DFT results

Formula  Symmetry  Case  Method  Remark  Result  experimental value
monoclinic IrSbSe4  C2/m, No. 12  hole-type charge carriers  HSE06 with spin–orbit coupling  -  Seebeck coefficient at 900 K (doping 1e+18 per cm³) 428 μV/K; Seebeck coefficient at 900 K (doping 1e+19 per cm³) 441 μV/K; Seebeck coefficient at 900 K (doping 1e+20 per cm³) 256 μV/K; Seebeck coefficient at 900 K (doping 1e+21 per cm³) 118 μV/K  -
orthorhombic SrAg2SiSe4  I222, No. 23  -  HSE06 with spin–orbit coupling  -  undoped carriers of each sign (600 K) 9.5e+14 per cm³; undoped carriers of each sign (900 K) 4.2e+16 per cm³  -
cubic LiGaRh4O8  F-43m, No. 216  -  r2SCAN meta-GGA  -  formation energy -1.26 eV/atom  -
trigonal Ba2MgH6  P-3m1, No. 164  hole-type charge carriers  HSE06 with spin–orbit coupling  -  Seebeck coefficient at 300 K (doping 1e+18 per cm³) 659 μV/K; Seebeck coefficient at 300 K (doping 1e+19 per cm³) 461 μV/K; Seebeck coefficient at 300 K (doping 1e+20 per cm³) 266 μV/K; Seebeck coefficient at 300 K (doping 1e+21 per cm³) 84 μV/K  -
Mg2FePtO6  R3  -  r2SCAN+U  -  states at Fermi level with spin-orbit coupling 0.42 per eV per atom  -
Zn2Ge2As3P  C2  -  r2SCAN meta-GGA  -  electronic permittivity 12.6; ionic permittivity 1.61; refractive index 3.55; birefringence 0.072; reflectance below the gap 0.314; electronic polarisability 33.1 Å³ per formula unit  -
monoclinic Cs2CaThTe4  P2/m, No. 10  -  r2SCAN+rVV10  -  vibrational free energy (50 K) 15 meV/atom; vibrational free energy (100 K) 5 meV/atom; vibrational free energy (200 K) -28 meV/atom; vibrational free energy (298 K) -73 meV/atom; vibrational free energy (600 K) -257 meV/atom; vibrational free energy (1000 K) -562 meV/atom  -
tetragonal niobium arsenide  I41md, No. 109  -  r2SCAN meta-GGA  -  highest mode slope 2.1 cm-1/GPa; highest mode Gruneisen parameter 1.32; least Gruneisen parameter of modes from 50 cm-1 1.2; bulk modulus 170 GPa  bulk modulus = 180 GPa (tetragonal, high-pressure XRD)
stillwellite-type barium borophosphate  -  n-type carriers  HSE06 with spin–orbit coupling  -  Seebeck coefficient at 600 K (doping 1e+18 per cm³) -490 μV/K; Seebeck coefficient at 600 K (doping 1e+19 per cm³) -295 μV/K; Seebeck coefficient at 600 K (doping 1e+20 per cm³) -122 μV/K  -
Sr2ZnAsP  Cmc21  -  r2SCAN+rVV10  -  volume 25.9 Å³/atom  -
Tl2U3MoO12  C2/m  -  r2SCAN+U  -  formation energy -2.59 eV/atom  -
orthorhombic cadmium sulphate  Cmcm, No. 63  -  r2SCAN meta-GGA  -  electron Frohlich coupling 3.51; electron polaron binding 138 meV; electron polaron mass 0.97 m_e; hole Frohlich coupling 6.76; mean longitudinal polar phonon 37 meV  -
orthorhombic HfNiP  Pnma, No. 62  -  r2SCAN meta-GGA  -  volume 13.7 Å³/atom  -
hexagonal rubidium arsenide  P63/mmc, No. 194  -  r2SCAN with spin–orbit coupling  The undoped crystal's own electrons and holes change the coefficient by 10 μV/K or more up to 10¹⁹ per cm³ at 300 K, up to 10²⁰ at 600 K and up to 10²¹ at 900 K, and the second set's often at heavier doping and lower temperature too. Those values, of which some even have their sign reversed, hang on the gap, and on giving electrons and holes the same relaxation time. r2SCAN usually makes a gap too narrow. HSE06 gives these bands a gap of 0.39 eV  undoped carriers of each sign (300 K) 4.8e+17 per cm³; undoped carriers of each sign (600 K) 8.9e+18 per cm³; undoped carriers of each sign (900 K) 3e+19 per cm³  -
orthorhombic SrSnOTe  Pnma, No. 62  -  r2SCAN and r2SCAN+rVV10  -  highest polar longitudinal frequency 568 cm-1  -
monoclinic InTa3O9  P21/m, No. 11  hole-type charge carriers  r2SCAN with spin–orbit coupling  -  Seebeck coefficient at 600 K (doping 1e+18 per cm³) 807 μV/K; Seebeck coefficient at 600 K (doping 1e+19 per cm³) 608 μV/K; Seebeck coefficient at 600 K (doping 1e+20 per cm³) 410 μV/K; Seebeck coefficient at 600 K (doping 1e+21 per cm³) 216 μV/K  -
trigonal silver hexafluorotantalate  P-31c, No. 163  -  r2SCAN meta-GGA  -  highest phonon frequency 686 cm-1; mean phonon frequency 252 cm-1; Debye temperature of the mean phonon frequency 484 K; widest phonon gap 260 cm-1; zero point energy 46.9 meV/atom; isochoric specific heat at 298 K 0.418 J/(g K)  -
tetragonal neodymium oxybromide  P4/nmm, No. 129  -  r2SCAN meta-GGA  4f levels left out  energy above hull 0.0 meV/atom; density 6.05 g/cm³  -
chalcopyrite ZnSnAs2  I-42d  holes  r2SCAN with spin–orbit coupling  The undoped crystal's own electrons and holes change the coefficient by 10 μV/K or more up to 10¹⁸ per cm³ at 600 K and up to 10¹⁹ at 900 K, and the second set's often at heavier doping and lower temperature too. Those values, of which some even have their sign reversed, hang on the gap, and on giving electrons and holes the same relaxation time. r2SCAN usually makes a gap too narrow. HSE06 gives these bands a gap of 0.71 eV  highest power factor over relaxation time (300 K) 8.5 ×10¹⁰ W/(m K² s); highest power factor over relaxation time (600 K) 30 ×10¹⁰ W/(m K² s); highest power factor over relaxation time (900 K) 59 ×10¹⁰ W/(m K² s)  -
CoSb2-type rhodium diphosphide  -  -  r2SCAN with spin–orbit coupling  The undoped crystal's own electrons and holes change the coefficient by 10 μV/K or more up to 10¹⁹ per cm³ at 600 K and up to 10¹⁹ at 900 K, and the second set's often at heavier doping and lower temperature too. Those values hang on the gap, and on giving electrons and holes the same relaxation time. r2SCAN usually makes a gap too narrow. HSE06 gives these bands a gap of 0.81 eV  undoped Seebeck coefficient (third, 300 K) 554 μV/K; undoped Seebeck coefficient (third, 600 K) 334 μV/K; undoped Seebeck coefficient (third, 900 K) 235 μV/K  -
CaYSe2F  P4/nmm  -  r2SCAN meta-GGA  -  mean on site force constant (Ca) 81 N/m; mean on site force constant (Y) 130 N/m; mean on site force constant (Se) 91 N/m; mean on site force constant (F) 78 N/m  -
tetragonal Zr2TiPd4Sb4  I-42m, No. 121  at 300 K  r2SCAN meta-GGA  -  lattice thermal conductivity (a) 8.5 W/(m K); lattice thermal conductivity (b) 8.5 W/(m K); lattice thermal conductivity (c) 7.8 W/(m K)  -
hexagonal SrCuSb  P63/mmc, No. 194  at 300 K  r2SCAN+rVV10  -  cubic forces at classical thermal displacements percent of harmonic 20; four phonon percent of heat carrying phonons scattering 10; tunnelling percent of conductivity 1  -
V3As2O9  P4bm  -  r2SCAN+U+rVV10  -  mean phonon frequency (V) 346 cm-1; mean phonon frequency (As) 231 cm-1; mean phonon frequency (O) 457 cm-1  -